r2SCAN meta-GGA predicts that the potassium cadmium fluoride K5CdF8 (I-4) has a formation energy of -2.62 eV/atom.
r2SCAN meta-GGA predicts that HfTaW14 (Cmmm) has a formation energy of -0.02 eV/atom.
r2SCAN meta-GGA gives intermetallic MgAu5Ga (P4/mmm) a formation energy of -0.28 eV/atom.
r2SCAN meta-GGA gives high-temperature LiTa3O8 (Pmma) a formation energy of -3.01 eV/atom.
r2SCAN meta-GGA gives intermetallic Sc7Mg2Co2 (Imm2) a formation energy of -0.04 eV/atom.
r2SCAN meta-GGA gives intermetallic Y2Cu5Ga5 (Pmmm) a formation energy of -0.36 eV/atom.
When LuOCl (R-3m) is measured, the formation enthalpy is -981 kJ/mol (powder, 298 K, oxide melt drop solution calorimetry). r2SCAN+rVV10 gives lutetium oxide chloride (LuOCl) (R-3m) a formation energy of -3.46 eV/atom.
r2SCAN+U predicts that V2(PO4)3 (P2_1/c) has a formation energy of -2.41 eV/atom.
r2SCAN+rVV10 predicts that BiGe2Te4 (Cmcm) has a formation energy of -0.03 eV/atom.
r2SCAN+rVV10 predicts that the sodium gold iodide NaAuI6 (P-1) has a formation energy of -0.38 eV/atom.
r2SCAN+rVV10 gives the strontium arsenide SrAs2 (P2_1/c) a formation energy of -0.91 eV/atom.
r2SCAN meta-GGA predicts that intermetallic Ba3Ag3In2 (Cmcm) has a formation energy of -0.36 eV/atom.
r2SCAN meta-GGA predicts that intermetallic Mn3Rh (Immm) has a formation energy of -0.32 eV/atom.
r2SCAN+rVV10 predicts that the calcium lanthanum silver telluride CaLaAgTe3 (P2_1/m) has a formation energy of -1.40 eV/atom.
r2SCAN meta-GGA predicts that BaRu2BP (I4mm) has a formation energy of -0.73 eV/atom.
r2SCAN meta-GGA gives Sc6RhCu2 (Immm) a formation energy of -0.34 eV/atom.